{"compound": "InWO4", "space_group": "Cmmm", "method": "r2SCAN+U", "calculated E_g (direct) [eV]": 2.20, "bandgap calculated with spin–orbit coupling (SOC) [eV]": 2.05}
{"compound": "Mg4Te3S", "space_group": "Pmm2", "method": "HSE06", "calculated E_g (direct) [eV]": 2.73}
{"compound": "Cu3VSe4", "space_group": "P-43m", "method": "HSE06", "calculated E_g (direct) [eV]": 2.01}
{"compound": "LaYO2(O2)", "space_group": "C2/m", "method": "r2SCAN", "calculated E_g (direct) [eV]": 3.89}
{"compound": "perovskite GdCrO3", "method": "r2SCAN+U", "calculated E_g (direct) [eV]": 2.99, "experiment": "band gap 3.21 eV (powder, UV-Vis diffuse reflectance)"}
{"compound": "BaSm2Te4", "space_group": "Pnma", "method": "HSE06", "remark": "4f levels left out", "calculated E_g (direct) [eV]": 1.34}
{"compound": "anti-Ruddlesden-Popper Ca4Sb2O", "space_group": "I4/mmm", "method": "HSE06", "calculated E_g (direct) [eV]": 1.84}
{"compound": "LiMg2InTe4", "space_group": "I-42m", "method": "HSE06", "calculated E_g (direct) [eV]": 2.65, "bandgap calculated with spin–orbit coupling (SOC) [eV]": 2.37, "crystal density [g/cm3]": 4.20, "formation energy ΔE_cp relative to the most competing phases [meV per atom]": 3}
{"compound": "Cd2SeS", "space_group": "P3m1", "method": "HSE06", "calculated E_g (direct) [eV]": 1.73, "bandgap calculated with spin–orbit coupling (SOC) [eV]": 1.62}
{"compound": "KMgBO3", "space_group": "P213", "method": "HSE06", "calculated E_g (direct) [eV]": 6.37}
{"compound": "CdGa2GeO6", "space_group": "R3", "method": "HSE06", "calculated E_g (direct) [eV]": 3.71}
{"compound": "K2Pb2Ge2O7", "space_group": "P-3", "method": "r2SCAN", "calculated E_g (direct) [eV]": 3.71}